Simulation summary

[rev-vdW-DF2] HfZrPt2Pd4 (No. 123): cell volume per atom = 16.0 Å^3/atom
[DFT-PBEsol] Ni3CuAl2 (P3m1), +2.4% biaxial strain in the (11-20) plane: calculated electronic band gap = 0.00 eV
[PBEsol0] barium magnesium tungstate (Ba2MgWO6) (No. 123), P4/mmm order with 67% unlike pairs (remark: doubtful: it includes the strain energy of another functional's geometry): relative energy E_rel (reference: Fm-3m ordering) = 107.1 meV/atom
[AM05] PdSn4 (No. 68), +3% uniaxial strain along [100]: N(E) within ~0.2 eV of E_F = 0.410 states/eV per atom
[DFT-PBEsol] VRuCoCd (No. 99): enthalpy of formation = -0.04 eV per atom
[WC] orthorhombic palladium monogermanide, -3.6% biaxial strain in the (001) plane, other dimensions held: N(E) within ~0.2 eV of E_F = 0.247 states/eV per atom
[hybrid DFT (HSE06)] zinc nitride (Zn3N2) (No. 69), -3.6% uniaxial strain along [001] (remark: doubtful): calculated minimum direct energy gap = 0.956 eV [measured: Zn3N2 (cubic, Ia-3): band gap = 1.23 eV (film)]
[hybrid DFT (HSE06)] V4O9 (No. 62), +1.5% uniaxial strain along [010], other dimensions held: magnetic moment = 0.15 Bohr magnetons per atom
[DFT (r2SCAN)] NbMnNi2 (No. 139), on the lattice of MoMnNi2: C12 = 189.6 GPa, C13 = 170.4 GPa, C33 = 372.1 GPa, C44 = 131.3 GPa, maximum site-projected spin moment = 2.836 Bohr magnetons, Poisson's ratio (Voigt–Reuss–Hill average) = 0.317
[WC] Te (Pm-3m), at 1.5 GPa: N(E) within ~0.2 eV of E_F = 0.523 states/eV per atom, Fermi velocity averaged over the Fermi surface = 16.59 10⁵ m/s
[DFT (r2SCAN)] NbNi5Mo6 (No. 71): cell volume per atom = 13.8 Å^3/atom
[DFT-PBEsol] K2H4CoS2O10 (P-1): calculated electronic band gap = 0.35 eV
[DFT-PBEsol] Fe2BC (P-6m2), on the lattice of Ru2BC: mean nearest-neighbour (NN) spacing = 2.099 angstrom, mean Fe-site bond distance (CN = 6) = 2.152 angstrom
[DFT-PBEsol] rocksalt indium nitride (No. 225) (remark: doubtful: the gap is so narrow that the bands may be crossed or inverted): calculated minimum direct energy gap = 0.931 eV [measured: InN (P63mc): band gap = 0.7 eV (approximate)]
[TM] In2SSe2 (P-3m1) (remark: doubtful: it includes the strain energy of another functional's geometry): enthalpy of formation = -0.57 eV per atom
[DFT (r2SCAN)] NaCuSe (No. 67), +2% biaxial strain in the (001) plane (remark: doubtful: it relaxed to a cell whose proportions differ from the given one's by over 8%): median of the optical transition energies = 5.236 eV, strain energy = 1.189 meV/atom, average in-plane normal stress (+ tensile, − compressive) = 0.349 GPa
[DFT-PBEsol] Cs2KIrO6 (No. 225): VRH shear modulus G = 20.17 GPa, Young's modulus (Voigt–Reuss–Hill average) = 51.88 GPa, C11 = 82.85 GPa, C12 = 19.11 GPa, C44 = 14.73 GPa
[DFT-PBEsol] BeCN2 (No. 122): VRH shear modulus G = 52.37 GPa, Young's modulus (Voigt–Reuss–Hill average) = 135.2 GPa, C11 = 126.4 GPa, C12 = 41.53 GPa, C13 = 107.6 GPa
[rev-vdW-DF2] ordered GaTe0.5S0.5 (No. 156), P3m1 order with 33% unlike pairs: enthalpy of formation = -0.46 eV per atom
[r2SCAN+rVV10] Bi2InSbTe6 (No. 6): enthalpy of formation = -0.26 eV per atom
[SevenNet-l3i5 (machine-learned potential)] Ag3HgSe2 (R32) (remark: doubtful: it relaxed to a cell whose proportions differ from the given one's by over 8%): C44 = 1.32 GPa, Poisson's ratio (Voigt–Reuss–Hill average) = 0.455
[r2SCAN+SOC] HfTiNb2Si4 (No. 47): calculated electronic band gap = 0.00 eV
[SevenNet-l3i5 (machine-learned potential)] hexagonal yttrium disilicide, +2% uniaxial strain along [0001]: cell volume per atom = 19.5 Å^3/atom [measured: unstrained YSi2 (P6/mmm): volume = 17.53 Å³/atom (diffraction)]
[vdW-DF3-opt2] C8H12Se4 (No. 2): calculated minimum direct energy gap = 1.193 eV